Computed values

Crystal, Symmetry, Case, Theory, Remark, Result, experiment
K4Ge(P2S6)2, C2/c, -, LAK, -, heat of formation -0.8 eV atom⁻¹, -
TmIn3, Pm-3m, -, SCAN, -, heat of formation -0.5 eV atom⁻¹, -
Cr3Si-type trimolybdenum silicide, -, -, r²SCAN+D4, -, C33 509 GPa; C44 123 GPa; C66 123 GPa, "C44 130 GPa (single crystal, nanoindentation)"
cubic Laves phase ScAl2, -, -, GGA-PBE, -, unit-cell parameter a 7.585 angstrom, a = 7.58 Å (Cu2Mg type)
rock-salt silver chloride, Fm-3m, single point on the r2SCAN geometry, DD-r²SCANH with spin-orbit coupling, -, calculated bandgap 3.2 eV, band gap 3.25 eV (indirect)
strontium lithium nitridoaluminate, P-1, -, GGA-PBEsol, -, average volume per atom 11 Å³/atom, -
In6S7, P21/m, -, B3LYP, -, calculated E_g^dir 1.61 eV, band gap 0.93 eV (optical band-edge spectroscopy)
CaAl4O7, C2/c, -, r²SCAN+D3, -, heat of formation -3.3 eV atom⁻¹, formation enthalpy -950.7 kcal/mol (298 K)
FeB-type lanthanum monosilicide, -, -, revPBE, -, heat of formation -0.7 eV atom⁻¹, formation enthalpy -130 kJ/mol (298 K)
cotunnite (lead chloride), Pnma, -, r²SCAN+rVV10, -, average volume per atom 26 Å³/atom, volume 25.91 Å³/atom (diffraction)
NbMn2, P63/mmc, -, r²SCAN+rVV10, -, heat of formation -0.1 eV atom⁻¹, "formation enthalpy -45.04 kJ/mol (C14 Laves, MgZn2-type, 298 K, drop isoperibolic calorimetry in Ni bath)"
gadolinium dicarbide, I4/mmm, -, HSEsol, -, heat of formation -0.2 eV atom⁻¹, "formation enthalpy -101.2 kJ/mol, or -0.3496 eV/atom (298 K, solid-state galvanic cell)"
spinel ZnGa2O4, Fd-3m, -, B3LYP, -, maximum Gamma-point phonon wavenumber with the LO-TO correction 698 cm⁻¹, -
chalcopyrite CuGaSe2, I-42d, -, B3LYP, -, calculated bandgap 1.4 eV, band gap 1.68 eV (bulk)
tetragonal dimanganese boride, -, -, MS2, -, unit-cell parameter a 5.087 angstrom; c lattice constant 4.243 angstrom, "a = 5.148, c = 4.208 Å (CuAl2 type, X-ray diffraction)"
AgVO2(IO3)2, Pccn, -, HSE06 hybrid DFT, -, average volume per atom 15 Å³/atom, -
B1 tantalum carbide, -, -, revPBE+D3, -, G_iso 239 GPa; polycrystalline Young's modulus E 583 GPa; isotropic transverse contraction ratio 0.220; C11 805 GPa; C12 117 GPa; C13 117 GPa, "shear modulus 216 GPa (room-temperature experiment of Brown et al. 1966), Young's modulus 550 GPa, Poisson's ratio 0.24 (298 K), C11 550 GPa (B1, single crystal, neutron data), C12 150 GPa (B1, single crystal, neutron data)"
C15 ZrFe2, -, -, optB88-vdW, -, unit-cell parameter a 7.003 angstrom, a = 7.07 Å (cubic)
manganese phosphorus trisulfide, C2/m, -, SCAN, -, heat of formation -0.6 eV atom⁻¹, -
CeSn3, Pm-3m, -, "r²SCAN+rVV10, corrected for spin-orbit coupling", -, heat of formation -0.6 eV atom⁻¹, "formation enthalpy -234 kJ/mol (give or take 0.021, by direct calorimetry)"
Cs2SnP2Se6, P21/c, -, B3LYP, it relaxed far from the starting structure, average volume per atom 39 Å³/atom, "volume 32.97 Å³/atom (293 K, diffraction)"
cubic silicon diphosphide, -, -, vdW-DF3-opt2, -, average volume per atom 16 Å³/atom, volume 15.28 Å³/atom (diffraction)
Ba2BiFeS5, Pnma, -, HSEsol, -, m_spin(Fe) 3.62 μ_B, "ordered moment 3.78 μB (for Fe, at a low temperature, by neutron diffraction, on a powder)"
HfAu, P4/nmm, -, DFT-LDA, -, average volume per atom 18 Å³/atom, -
TlTaS3, Pnma, -, r²SCAN+rVV10, -, heat of formation -1.0 eV atom⁻¹, -
defect chalcopyrite mercury gallium selenide, I-4, -, vdW-DF3-opt2, -, calculated bandgap 0.8 eV, band gap 1.95 eV
vanadium(III) oxychloride, Pmmn, -, HSE06 hybrid DFT, in its own antiferromagnetic order, magnetic moment per atom 0.0 μB per atom, -
Nb5Ga3, I4/mcm, -, revTPSS, -, unit-cell parameter a 10.258 angstrom; c lattice constant 5.031 angstrom, "a = 10.306, c = 5.07 Å (W5Si3 type)"
Pd2MnSn, Fm-3m, -, rev-vdW-DF2, -, unit-cell parameter a 6.376 angstrom, a = 6.383 Å (diffraction)
CsCl-type thallium iodide, -, -, optB86b-vdW, -, TO phonon wavenumber at the Brillouin zone centre 35.2 cm⁻¹, zone-centre TO phonon 52 cm⁻¹ (CsCl type)
La4InSbS9, P41212, -, HSE06 hybrid DFT, -, heat of formation -1.8 eV atom⁻¹, -
Ag2MoI4O14, C2/c, -, BLYP, -, heat of formation -0.5 eV atom⁻¹, -